Simulation summary

We ran r2SCAN meta-GGA on Fe₇Ga₆ in #166 and found that its formation energy is -0.08 eV per atom.
We ran an optimally tuned hybrid (PBE-based) on Mo₂Re₂S₈Zn in #44 and found that its tuned amount of Fock exchange in the short range is 7.6 % and its position variance ⟨r²⟩ − ⟨r⟩² of the tuning Wannier function is 3.08 Å².
When Bi4Si3O12 in I-43d is calculated with a fit to the RPA's screening (on r²SCAN's bands), the inverse range of the dielectric screening is 1.31 Å⁻¹.
We ran r2SCAN meta-GGA on the (011) surface of Pd9Te4 in P21/c and found that its electron work function is 4.68 eV.
We ran HSE06 hybrid DFT on Ge₃SbTe₅Tl in #8 and found that its calculated Eg^dir is 0.69 eV, its calculated Eg^SOC is 0.34 eV, its density is 6.40 g/cm3 and its E_hull (compound itself excluded from the hull) is 45 meV/atom.
We ran r2SCAN meta-GGA on the (110) surface of dicopper oxide (Cu₂O) in #224 and found that its E_surf is 0.99 J m-2.
When Bi₂Se₆Sn₃ in #166 is calculated with r²SCAN+rVV10, the shallow-donor binding energy in the hydrogenic effective-mass approximation is 0.1 meV, the hydrogenic donor radius is 406.2 angstrom and the static permittivity εs in the screened Coulomb potential of a point charge is 205.8.
When a Be_Ga center in beta-gallium sesquiselenide in #9 is calculated with r²SCAN, against HSE06's band edges, the acceptor level above the VBM is 0.56 eV, the depth of the defect's deepest level from the nearer band edge is 0.56 eV, the photon energy ħω_max at the maximum of the defect emission band is 1.29 eV and the classical capture barrier is 1.62 eV.
We ran r²SCANh on Bi₇Ge₆InO₂₄ in #146 and found that its atomic volume is 15.0 Å³/atom.
We ran r²SCAN+U+rVV10 on VReOF₅·4H₂O in #4 and found that its density is 3.90 g/cm3 and its E_hull (compound itself excluded from the hull) is 55 meV/atom.
When Al₇B₁₆Bi₈NiO₄₈ in #5 is calculated with r2SCAN meta-GGA, the incompressibility is 29 GPa.
We ran r2SCAN meta-GGA on the (100) surface of dysprosium oxysulfate (Dy₂O₂(SO₄)) in #15 and found that its non-dissociative H₂ adsorption energy with the r2SCAN functional is -0.18 eV.
When Ti2SnO6 in P42/mnm is calculated with r2SCAN meta-GGA, the density is 5.22 g/cm3, the E_hull (compound itself excluded from the hull) is 39 meV/atom and the cohesive energy is 6.10 eV per atom.
We ran the study of a defect in HSE06 (with r²SCAN's lattice and size correction) on Hf on Zr's site in ZrO2 in Pca21 and found that its donor ionisation energy EC − ED calculated with HSE06 is 4.77 eV and its HSE06 energy separation between the deepest defect level and the nearest band edge is 0.73 eV.
When LiMg₄O₁₆P₄Sc in #2 is calculated with r2SCAN meta-GGA, the atomic volume is 12.5 Å³/atom.
We ran r2SCAN meta-GGA on Ag₂AlInO₄ in #164 and found that its formation energy is -1.62 eV per atom.
When BeGeSb₂ in #122 is calculated with r²SCAN+rVV10, the density is 5.37 g/cm3, the E_hull (compound itself excluded from the hull) is 16 meV/atom and the cohesive energy is 3.36 eV per atom.
We ran r2SCAN meta-GGA on FeRh₂Sn in #139 and found that its incompressibility is 200 GPa.
We ran r2SCAN meta-GGA on HoTi2Al4 in I4/mmm and found that its formation energy is -0.48 eV per atom.
When Al₅La₃O₁₂ garnet is calculated with an estimate of Ce³⁺'s light (PBEsol ΔSCF and a learned potential's force constants, scaled to measurement), the estimated Ce³⁺ 5d–4f photoluminescence (PL) energy is 2.00 eV.
When Ga₂GeS in #122 is calculated with r²SCAN+rVV10, the density is 4.65 g/cm3, the E_hull (compound itself excluded from the hull) is 15 meV/atom and the cohesive energy is 3.67 eV per atom.
When Cd₂STe in #156 is calculated with HSE06 hybrid DFT, the calculated Eg^dir is 0.89 eV and the calculated Eg^SOC is 0.60 eV.
When YFe10Si2 in C2/m is calculated with r2SCAN meta-GGA, the largest site-resolved magnetic moment is 2.79 μ_B, the saturation magnetisation μ_0M_s is 1.68 T, the magnitude of the spin polarisation of the Fermi-level density of states is 34 % and the energy of the lowest non-ferromagnetic order relative to the ferromagnetic state is 145 meV per magnetic atom. In experiments on YFe10Si2 (ThMn12 type, I4/mmm), the saturation moment per atom is 1.082 μB (77 K).
When the (001) surface of CuAl3As2Se2 in P-4m2 is calculated with RPBE, the sulfur adsorption energy calculated with the RPBE functional is 1.02 eV.
We ran HSE06 hybrid DFT on Nb₂O₁₁Sb₄ in #2 and found that its calculated energy band gap is 3.52 eV.
When the (110) surface of ReTa₂W in #225 is calculated with the study of adsorption in HSE06+D4 (starting from r²SCAN's structures), the H* adsorption energy ΔE_ads (hybrid DFT, HSE06+D4) is -1.27 eV.
When the (10-11) surface of Ti6ZnGa in P-6m2 is calculated with r2SCAN meta-GGA, the E_surf is 1.64 J m-2.
We ran r2SCAN meta-GGA on the (211) surface of Mn₃Ru₁₃ in #38 and found that its E_surf is 2.72 J m-2.
When Ga₂NiSe₄ in #164 is calculated with r²SCAN+rVV10, the net magnetic moment μ is 0.00 Bohr magnetons per atom.
When RhAs2 in P21/c is calculated with r2SCAN meta-GGA, the atomic volume is 17.5 Å³/atom.
When TmCuAl in P-62m is calculated with r2SCAN meta-GGA, the density is 7.90 g/cm3, the E_hull (compound itself excluded from the hull) is -66 meV/atom and the DOS at EF is 0.56 per eV per atom.
When In₂MgS₂Se₂ in #166 is calculated with HSE06+D3, the calculated energy band gap is 2.25 eV.